DFT results

At the rev-vdW-DF2 level, TaF3 (tantalum trifluoride) in Immm shows a heat of formation of -2.6 eV per atom.
At the DFT (r2SCAN) level, Pd5Zn2 in I4/mmm (spin-orbit: if heavy) shows a r2SCAN resistivity of a square wire of width 8 nm at 300 K, including any spin-orbit correction of 11.2 μΩ·cm.
At the Boltzmann equation in r2SCAN level, KBaSnNbO6 in F-43m (temperature: 300) shows an isotropic average of the lattice thermal conductivity at 300 K at the r2SCAN level of 9 W/(m·K), a lowest directional κL at 300 K (r2SCAN, phonon BTE) of 9.04 W/(m·K), a lattice thermal conductivity anisotropy ratio κ_max/κ_min at 300 K (BTE, r2SCAN) of 1.00, a mean fractional phonon linewidth at T = 300 K from r²SCAN Boltzmann transport calculations of 1.60 % and a proportion of κL due to wave-like phonon tunnelling at 300 K (Boltzmann equation, r2SCAN) of 5.00 %.
According to Meep, on r2SCAN+D4, NbW2B3 in Cmcm has a wire grid polarizer contrast ratio at 248 nm of 38.4 dB and a wire-grid transmission for the passed polarisation at 248 nm of 42 %.
At the DFT (r2SCAN) level, CaNb2O4 in Pbcm shows a G of 88 GPa and a Young's modulus of elasticity of 224 GPa.
Measurements on KCd4P3 (R-3m) find a volume of 24.20 Å³/atom (200 K, diffraction). According to r2SCAN+rVV10, KCd4P3 in R-3m has a cell volume per atom of 24 Å³ per atom.
At the a fit to the RPA's screening (on r2SCAN's bands) level, Y3ScO6 in Ia-3 shows a reciprocal screening length of 1.38 Å⁻¹.
According to DFT (r2SCAN), a (101)-oriented MgAu2O4 surface in I41 (remark: may be polar) has a surface energy γ of 1.4 J/m2.
At the the Boltzmann equation for a metal (r2SCAN, scaled by Ziman's formula, with PBEsol's spin-orbit correction) level, KAg3Au2 in P6/mmm (spin-orbit: if heavy) shows an electrical resistivity due to phonon scattering at 77 K in the Ziman approximation, using r2SCAN with any correction for spin-orbit interaction of 2.00 μΩ·cm.
According to hybrid DFT (HSE06), Sr3HgHf2Zr2O12 in P1 (temperature: 300) has a κL along the highest-κL direction (HSE06, 300 K) of 2.11 W/(m·K), a HSE06-BTE average κ_lat at 300 K with no isotope scattering of 2.03 W/(m·K), a HSE06-BTE ratio of four-phonon to total scattering for heat-conducting modes at T = 300 K of 11.6 %, a thermal-conductivity-weighted median phonon mean free path at 300 K from HSE06 BTE calculations of 9.3 nm, a κph(300 K) along a from HSE06 Boltzmann transport calculations of 1.95 W/(m·K) and a κph,b (300 K, HSE06 BTE) of 2.01 W/(m·K).
At the r2SCAN+U level, HoCuO3 in Pnma shows a G of 60 GPa and a Young's modulus of elasticity of 159 GPa.
According to a Pourbaix diagram (r2SCAN, with tabulated energies of ions and oxides), MgZr2N3 in C2/c (pH: 7) has a Pourbaix decomposition energy at pH 7 and 1.23 V of 3.58 eV per atom, a fraction of non-O, non-H atoms dissolved or released as gas at pH 7 and 1.23 V of 67 % and a volume ratio of oxygen-containing solid products to the parent phase at pH 7 and 1.23 V of 1.0.
At the HSE06, on the structure from r2SCAN+U level, AlCrO2(OH)2 in Pm shows an ε∞ of 3.71.
At the anisotropic Eliashberg theory in r2SCAN level, Tm2ReAl3 in P63/mmc shows a r2SCAN superconducting critical temperature from the anisotropic Eliashberg equations of 0.0 K.
According to DFT (r2SCAN), Zr4Nb4C3N5 in P4mm has a cell volume per atom of 12 Å³ per atom.
At the DFT (r2SCAN) level, YIn11N12 in Pmc21 shows an electronic dielectric permittivity εel (r2SCAN meta-GGA) of 8.22.
According to Meep, on r2SCAN with the gap of HSE06, Bi2Pt2O7 in Fd-3m has a wire grid polarizer contrast ratio at 248 nm of 41.5 dB and a wire-grid transmission for the passed polarisation at 248 nm of 32 %.
In the lab, Cu3VS4 (P-43m) shows a band gap of 1.3 eV (infrared absorption edge). At the DFT (r2SCAN) level, sulvanite Cu3VS4 in P-43m shows a theoretical Eg of 1.2 eV.
According to Boltzmann equation in PET-MAD, on a structure that the potential relaxed and DFT didn't, Sc2O2S in P63/mmc (temperature: 300) has a wave-like tunneling fraction of κL at 300 K from the Boltzmann transport equation with a machine learning potential of 2.10 %, a fraction of the scattering of heat-carrying phonons arising from four-phonon (4ph) processes at 300 K in a Boltzmann transport calculation with a machine learning interatomic potential (MLIP) of 4.7 %, a Λ50 at 300 K (phonon BTE, MLIP) of 18.1 nm, an aa component of the lattice thermal conductivity tensor at 300 K (phonon Boltzmann equation, ML interatomic potential) of 16.05 W/(m·K), a BTE-calculated LTC along the b axis at 300 K using a machine-learning force field (MLFF) of 16.05 W/(m·K) and a lattice thermal conductivity κL in the c direction at 300 K from the phonon BTE with a machine learning interatomic potential of 9.84 W/(m·K).
According to DFT (r2SCAN), the (2-1-11) surface plane of Bi2Ti2O7 (bismuth pyrotitanate) in P31 has a surface energy γ of 0.8 J/m2.
According to r2SCAN+rVV10, CdAs4 in P41212 has a heat of formation of -0.1 eV per atom.
At the the Boltzmann equation for a metal (r2SCAN, scaled by Ziman's formula, with PBEsol's spin-orbit correction) level, ThRhPd2 in P4/mmm (spin-orbit: if heavy) shows an electrical resistivity due to phonon scattering at 77 K in the Ziman approximation, using r2SCAN with any correction for spin-orbit interaction of 2.46 μΩ·cm.
At the harmonic phonons in HSE06 (as a correction to r2SCAN's) level, SrCd3O4 in P2/c shows an average phonon frequency (HSE06) of 228 cm⁻¹, an E_ZPE from HSE06 phonons of 42.4 meV per atom, a HSE06 frequency of the lowest cell-doubling zone-boundary mode (imaginary modes shown as negative) of 57 cm⁻¹, an upper limit of the phonon spectrum calculated with HSE06 of 487 cm⁻¹, a 1D u_rms (Sr, 0 K, HSE06) of 0.0379 Å and an average Sr force constant calculated with the HSE06 hybrid functional of 144 N/m.
According to SCAN, AgPdO2 in Pmmm has a cell volume per atom of 14 Å³ per atom.